Simulation summary

Compound	Space group	System	expt.	Theory	Result
NiAgCu₂	I4̄m2, No. 119	uniaxial strain ε = +2.4% along [110]	-	DFT (PBEsol)	density of states within about 0.2 eV of the Fermi level 0.460 states/eV per atom; mean Fermi velocity 5.794 10⁵ m/s; energy relative to the unstrained cell 2.639 meV/atom; uniaxial stress, positive in tension 2.703 GPa
Ni (nickel)	-	-	ordered moment 0.6 μB (for Ni, reduced to saturation at 0 K)	PW91	density of states within about 0.2 eV of the Fermi level 1.675 states/eV per atom; mean Fermi velocity 2.817 10⁵ m/s; spin polarisation near the Fermi level -79.32 %; largest spin moment on one atom 0.679 μB